Simulation summary

Task: estimate the optB88-vdW result for Al (I4₁/amd).
Answer: D(E) averaged from about 0.2 eV below to about 0.2 eV above EF 0.504 states/eV per atom, Fermi velocity averaged over the Fermi surface 13.46 10⁵ m/s, orientationally averaged unscreened plasma frequency 12.22 eV, ab-plane unscreened plasma frequency 11.80 eV, c-axis Drude plasma frequency 13.04 eV and bulk resistivity × MFP, directional mean 4.872 10⁻¹⁶ Ω m²
Measurements on Al (Fm-3m) find a plasma energy of 12.3 eV (Drude fit to optical data), a plasma energy of 15.3 eV (Drude fit to optical data) and a product of resistivity and mean free path of 7.6 10⁻¹⁶ Ω m² (single crystal, by Fuchs' model, residual resistivity against thickness).

Q: What does revPBE give for SnGeSi (P3m1) ([0001] axis strained uniaxially by -1.2%)?
A: The D(E) averaged from about 0.2 eV below to about 0.2 eV above EF is 0.032 states/eV per atom.

Task: estimate the DFT-LDA result for a 2D slab of ReMoS₂Se₂ (ε_biax = +1.5% in plane).
Answer: D(E) averaged from about 0.2 eV below to about 0.2 eV above EF 0.577 states/eV per atom

Task: estimate the PW91 result for CuGaO₂ (P3m1).
Answer: D(E) averaged from about 0.2 eV below to about 0.2 eV above EF 0.393 states/eV per atom, Fermi velocity averaged over the Fermi surface 1.351 10⁵ m/s, spin polarisation near the Fermi level -17.76 % and highest spin magnetic moment among all atomic sites 0.090 μB

Q: What does GGA-PBE give for RhCuAl₄ (P4/mmm)?
A: The D(E) averaged from about 0.2 eV below to about 0.2 eV above EF is 0.446 states/eV per atom.

Q: What does DFT-LDA give for a 2D slab of Zr₃Se₄Te₂?
A: The D(E) averaged from about 0.2 eV below to about 0.2 eV above EF is 0.210 states/eV per atom.

Task: estimate the r²SCAN result for MnNiB₂P₂ (Pm) ((010) biaxial strain, ε = +2.4%).
Answer: D(E) averaged from about 0.2 eV below to about 0.2 eV above EF 0.247 states/eV per atom, spin polarisation near the Fermi level -24.02 % and highest spin magnetic moment among all atomic sites 2.150 μB

Q: What does r²SCAN give for TiW₂CN₂ (P6̄m2)?
A: The D(E) averaged from about 0.2 eV below to about 0.2 eV above EF is 0.233 states/eV per atom.

Q: What does revPBE give for Li₄NiPdAs₄ (C2/m)?
A: The D(E) averaged from about 0.2 eV below to about 0.2 eV above EF is 0.191 states/eV per atom.

Task: estimate the r²SCAN result for HfTiNb₂Si₄ (Pmmm).
Answer: D(E) averaged from about 0.2 eV below to about 0.2 eV above EF 0.473 states/eV per atom

Task: estimate the r²SCAN result for TiCoAl₂ (Fm3̄m) (in the unit cell of FeCoAl₂).
Answer: D(E) averaged from about 0.2 eV below to about 0.2 eV above EF 0.756 states/eV per atom, Fermi velocity averaged over the Fermi surface 2.390 10⁵ m/s, spin polarisation near the Fermi level 73.57 % and highest spin magnetic moment among all atomic sites 0.695 μB

Q: What does LAK give for Ti2NbN3 (I4/mmm) (+2.25% biaxial strain in the (001) plane)?
A: The D(E) averaged from about 0.2 eV below to about 0.2 eV above EF is 0.454 states/eV per atom.

Q: What does WC give for Ta₆AuAg (Pm3̄)?
A: The D(E) averaged from about 0.2 eV below to about 0.2 eV above EF is 1.385 states/eV per atom.

Q: What does GGA-PBE give for MoW₂N₃ (I4/mmm)?
A: The D(E) averaged from about 0.2 eV below to about 0.2 eV above EF is 0.312 states/eV per atom.

Q: What does GGA-PBE give for hexagonal close-packed Re ([11̄00] axis strained uniaxially by +0.8%)?
A: The D(E) averaged from about 0.2 eV below to about 0.2 eV above EF is 0.827 states/eV per atom, the strain energy is 1.210 meV per atom and the uniaxial tensile stress (negative in compression) is 3.584 GPa.

Task: estimate the GGA-PBEsol result for SrCaRu₂O₆ (P4/mmm).
Answer: D(E) averaged from about 0.2 eV below to about 0.2 eV above EF 1.050 states/eV per atom and highest spin magnetic moment among all atomic sites 0.000 μB